Relaxed structures from a DFT study of Si (Fd-3m) with Se on 0.781% of the Si sites (3.9×10²⁰ cm⁻³); periodic array of neutral dopants, at the undoped r2SCAN lattice

They can include metastable forms, forms that only their symmetry keeps from distorting, and reference structures, such as a clean host or a free molecule. Many lattices were held, and may come from another functional.

A doped cell (1 Se and 127 Si atoms), relaxed in r2SCAN on the undoped crystal's lattice:
128
Lattice="0 10.8887 10.8887 10.8887 0 10.8887 10.8887 10.8887 0" pbc="T T T"
Si 0.665 0.664 0.696
Si 3.42 3.418 0.696
Si 6.127 6.128 0.683
Si 8.844 8.845 0.683
Si 3.403 0.681 3.406
Si 0.682 3.401 3.403
Si 6.127 3.405 3.406
Si 3.405 6.125 3.403
Si 8.847 6.125 3.403
Si 6.127 8.845 3.4
Si 11.567 8.845 3.406
Si 8.847 11.567 3.403
Si 4.763 4.763 4.765
Si 7.486 7.486 4.764
Si 10.209 10.209 4.765
Si 12.93 12.93 4.767
Si 6.124 0.682 6.126
Si 3.405 3.402 6.126
Si 8.844 3.405 6.122
Si 0.682 6.124 6.127
Si 6.127 6.122 6.122
Si 11.567 6.128 6.122
Si 3.42 8.831 6.109
Si 8.85 8.845 6.122
Si 14.29 8.848 6.126
Si 6.141 11.552 6.109
Si 11.57 11.567 6.126
Si 8.848 14.29 6.127
Si 7.485 4.763 7.487
Si 4.766 7.477 7.484
Si 10.209 7.487 7.487
Si 7.495 10.206 7.484
Si 12.932 10.209 7.487
Si 10.211 12.93 7.486
Si 15.651 12.929 7.487
Si 12.93 15.649 7.486
Si 8.844 0.681 8.847
Si 6.124 3.402 8.845
Si 11.553 3.418 8.83
Si 3.403 6.122 8.847
Si 8.847 6.125 8.844
Si 14.291 6.128 8.847
Si 6.141 8.831 8.83
Si 11.57 8.848 8.845
Si 17.012 8.848 8.849
Se 3.403 11.569 8.847
Si 8.85 11.569 8.847
Si 14.291 11.569 8.847
Si 11.57 14.29 8.849
Si 8.847 17.014 8.85
Si 0.665 8.831 8.864
Si 6.141 14.307 8.864
Si 10.206 4.766 10.21
Si 7.488 7.484 10.21
Si 12.93 7.489 10.208
Si 10.211 10.208 10.208
Si 15.651 10.209 10.207
Si 7.495 12.933 10.21
Si 12.932 12.929 10.207
Si 18.372 12.93 10.208
Si 15.652 15.649 10.208
Si 10.209 15.652 10.207
Si 12.928 18.366 10.21
Si 4.869 10.103 10.314
Si 8.846 3.401 11.567
Si 6.123 6.124 11.567
Si 11.571 6.126 11.567
Si 3.386 8.831 11.585
Si 8.848 8.849 11.567
Si 14.293 8.848 11.568
Si 6.141 11.586 11.585
Si 11.57 11.571 11.568
Si 17.012 11.567 11.568
Si 8.85 14.294 11.572
Si 14.29 14.29 11.568
Si 11.567 17.011 11.572
Si 12.928 4.766 12.933
Si 10.209 7.487 12.93
Si 15.651 7.487 12.93
Si 7.488 10.206 12.933
Si 12.93 10.208 12.927
Si 18.374 10.209 12.93
Si 4.766 12.933 12.939
Si 10.209 12.929 12.93
Si 15.652 12.93 12.927
Si 21.094 12.932 12.933
Si 7.486 15.653 12.931
Si 12.931 15.652 12.93
Si 18.374 15.652 12.93
Si 10.208 18.374 12.931
Si 15.655 18.372 12.933
Si 12.928 21.095 12.939
Si 8.847 6.125 14.291
Si 6.123 8.849 14.292
Si 11.571 8.849 14.291
Si 8.847 11.572 14.291
Si 14.291 11.569 14.288
Si 11.567 14.294 14.288
Si 17.012 14.29 14.291
Si 14.289 17.014 14.291
Si 15.655 10.206 15.644
Si 12.928 12.933 15.644
Si 12.928 7.484 15.65
Si 10.206 10.206 15.65
Si 7.485 12.929 15.653
Si 18.377 12.932 15.65
Si 10.208 15.653 15.652
Si 15.655 15.655 15.65
Si 21.098 15.652 15.653
Si 12.931 18.375 15.653
Si 18.374 18.375 15.653
Si 15.652 21.097 15.656
Si 8.846 8.849 17.015
Si 11.553 11.586 16.998
Si 14.274 14.307 16.998
Si 17.012 17.014 17.015
Si 12.825 10.103 18.269
Si 15.758 13.036 18.269
Si 10.199 12.933 18.372
Si 12.928 15.661 18.372
Si 18.377 15.655 18.373
Si 15.652 18.378 18.375
Si 21.094 18.372 18.373
Si 18.372 21.097 18.375
Si 15.655 15.661 21.099
Si 18.374 18.375 21.096
Si 21.088 21.095 21.099
Si 12.825 13.036 21.202
